Calculated properties

Calculations on vacancy-ordered double perovskite K2SnBr6 (space group Fm-3m) with PW91 yield a computed Eg of 1.21 eV. With GW (G₀W₀@PBE), we obtain for alpha-CsPbI3 (space group Pm-3m) (at 1 GPa) a computed Eg of 1.83 eV. With PBE+D3, we obtain for chalcopyrite CuGaTe2 (space group I-42d) (-1.5% uniaxial strain along [001]) (remark: doubtful: the gap is so narrow that the bands may be crossed or inverted) a computed Eg of 0.11 eV. Experiment gives unstrained CuGaTe2 (chalcopyrite, I-42d) a band gap of 1.23 eV. With DFT-r2SCAN, we obtain for zinc-blende AlP (space group F-43m) (+1.5% uniaxial strain along [001]) a computed Eg of 1.81 eV. Measurements on unstrained AlP (F-43m) find a band gap of 2.5 eV (4 K, excitonic edge of the indirect gap).